According to MACE-MPA-0 (machine-learned potential), Ru1 Ta2 W1 (#123) has an enthalpy of formation of -0.29 eV atom⁻¹. According to vdW-DF2, Ga1 In1 O14 Sc2 Si4 (#5) (remark: doubtful: it includes the strain energy of another functional's geometry) has an enthalpy of formation of -2.79 eV atom⁻¹. According to PBEsol, Ge2 Hf1 Si6 Ti2 Zr1 (#5) has an enthalpy of formation of -0.59 eV atom⁻¹. According to PBE, In2 La3 Sc1 (#164) has an enthalpy of formation of -0.33 eV atom⁻¹. According to SevenNet-0 (machine-learned potential), Hf1 Li2 Na6 O6 (#1) has an enthalpy of formation of -1.88 eV atom⁻¹. According to MACE-MPA-0 (machine-learned potential), a sheet of TaMoSe4 (Pmmn) (1 layer) (remark: doubtful: it includes the strain energy of another functional's geometry) has an enthalpy of formation of -0.75 eV atom⁻¹. At the PBEsol level, Cl5 Cu2 Li3 (#12) shows an enthalpy of formation of -1.24 eV atom⁻¹. According to PET-OMat-S (machine-learned potential), RuFe2Co2Ni (I4mm) has an enthalpy of formation of 0.06 eV atom⁻¹. At the PBEsol level, Li3 Te3 Tl1 (#221) shows an enthalpy of formation of -0.50 eV atom⁻¹. At the PBE+D4 level, Ba1 Si2 (#62) (remark: doubtful: it includes the strain energy of another functional's geometry) shows an enthalpy of formation of -0.30 eV atom⁻¹. Experimentally, Ba1 Si2 (Pnma) has a formation enthalpy of -140 kJ/mol (powder, Knudsen effusion vapour pressures). According to PET-OMat-S (machine-learned potential), Al1 Ga1 P2 (#156) has an enthalpy of formation of -0.52 eV atom⁻¹. At the PBE+D3(BJ) level, an atomically thin sheet of As2 Se3 (#14) (number of layers: 1) shows an enthalpy of formation of 0.05 eV atom⁻¹. At the rVV10 level, wurtzite CdSe (P63mc) (remark: doubtful: it includes the strain energy of another functional's geometry) shows an enthalpy of formation of -0.50 eV atom⁻¹. As measured, it has a formation enthalpy of -32.6 kcal/mol (300 K). According to LDA, Mg4 O8 Si1 Sn1 (#216) has an enthalpy of formation of -2.68 eV atom⁻¹. According to LDA, Al3 N6 Sc2 Y1 (#10) (remark: doubtful: it includes the strain energy of another functional's geometry) has an enthalpy of formation of -1.71 eV atom⁻¹. At the SevenNet-0 (machine-learned potential) level, BaSr3Mg2P3Cl3 (Cm) shows an enthalpy of formation of -1.42 eV atom⁻¹. At the r2SCAN level, Fe3 Sn1 (#225) (remark: doubtful: it includes the strain energy of another functional's geometry) shows an enthalpy of formation of 0.16 eV atom⁻¹. According to PBEsol, monoclinic CoGe has an enthalpy of formation of -0.29 eV atom⁻¹. According to SCAN, Ag1 Bi2 Cu1 Li4 (#160) (remark: doubtful: it includes the strain energy of another functional's geometry) has an enthalpy of formation of -0.39 eV atom⁻¹. According to rev-vdW-DF2, In2 Se1 Te1 (#31) has an enthalpy of formation of -0.38 eV atom⁻¹. At the r²SCAN+D4 level, Ga8Te2Se3S3 (P3m1) (remark: doubtful: it includes the strain energy of another functional's geometry) shows an enthalpy of formation of -0.62 eV atom⁻¹. According to PBEsol, Ge5 N8 Si1 (#82) (remark: doubtful) has an enthalpy of formation of -0.28 eV atom⁻¹. According to MACE-MPA-0 (machine-learned potential), Ni2AgTe4 (Fd-3m) has an enthalpy of formation of -0.17 eV atom⁻¹. According to PBE, α-ZrSi (Pnma) has an enthalpy of formation of -0.94 eV atom⁻¹. As measured, ZrSi (Pnma) has a formation enthalpy of -37 kcal/mol (FeB type, 298 K). At the MACE-MPA-0 (machine-learned potential) level, In2 P1 Sb1 (#160) shows an enthalpy of formation of -0.12 eV atom⁻¹. According to SevenNet-0 (machine-learned potential), Al1 Rh1 Th1 (#189) has an enthalpy of formation of -0.94 eV atom⁻¹. According to PBEsol, Ge1 Si7 Sn12 (#6) has an enthalpy of formation of 0.12 eV atom⁻¹. According to PET-OMat-S (machine-learned potential), Ge5 Pb1 (#4) has an enthalpy of formation of 0.20 eV atom⁻¹. At the PBEsol level, Cu2 O3 Sr1 (#59) shows an enthalpy of formation of -1.34 eV atom⁻¹. At the r2SCAN level, Cd3 S3 Se1 Zn1 (#38) shows an enthalpy of formation of -0.83 eV atom⁻¹. At the MACE-MPA-0 (machine-learned potential) level, MoTe2 (P21/m) (remark: doubtful: it includes the strain energy of another functional's geometry) shows an enthalpy of formation of -0.26 eV atom⁻¹. In the lab, it shows a formation enthalpy of -84 kJ/mol (powder, 298.15 K, quoted from O'Hare and Hope). According to PET-MAD-S 1.6 (machine-learned potential), an atomically thin sheet of Bi2 Ge1 Te4 (#166) (number of layers: 1) (remark: doubtful: it includes the strain energy of another functional's geometry) has an enthalpy of formation of -0.20 eV atom⁻¹.